Computed values

optB88-vdW predicts that a sheet of W3Se5S (remark: doubtful) has a valence band maximum below the vacuum level of 5.38 eV.

PBE+D3(BJ) predicts that a sheet of Ga2Te2ClI in P2/m (1 layer) has an average electron effective mass of 0.43 mₑ.

hybrid DFT (HSE06) gives CdMnTe2 in P3m1, #156 (remark: not the ground state) a computed bandgap of 1.71 eV. When CdMnTe2 (alloy, F-43m) is measured, the band gap is 2.2 eV (293 K, optical absorption edge).

DFT (PBEsol) predicts that Li2Pd7Pt5Cd2 in I-42m, #121 has a density of 13.78 g/cm^3, a mean nearest-neighbour (NN) spacing of 2.703 Å, a length of lattice vector a of 5.502 Å, a c-axis lattice parameter of 15.60 Å, a mean nearest-neighbour (NN) distance of platinum for a coordination number of 12 of 2.745 Å and a mean nearest-neighbour (NN) distance of palladium for a coordination number of 12 of 2.759 Å.

HSE03 predicts that Cu2GaInO4 in P-3m1 has a computed largest energy gap near the Fermi level of 1.659 eV and a computed E_gap (HOMO-LUMO) of 1.659 eV.

PET-OMat-S+D3(BJ) (machine-learned potential) gives Sn replacing W (SnW) in WSeTe in P6_3mc, #186 ((0001)-oriented, in-plane biaxial strain of -1.5%, 1 of 8 sites doped) a substitution energy E_sub of 3.11 eV.

PW91 gives an Al4P3As(010) slab in Cm, #8 (9.8 Å thin film) a valence band maximum below the vacuum level of 5.52 eV.

DFT (PBEsol) gives an In2NP(11-20) slab in P3m1, #156 (5.7 Å thin film) an electron affinity χ of 4.63 eV.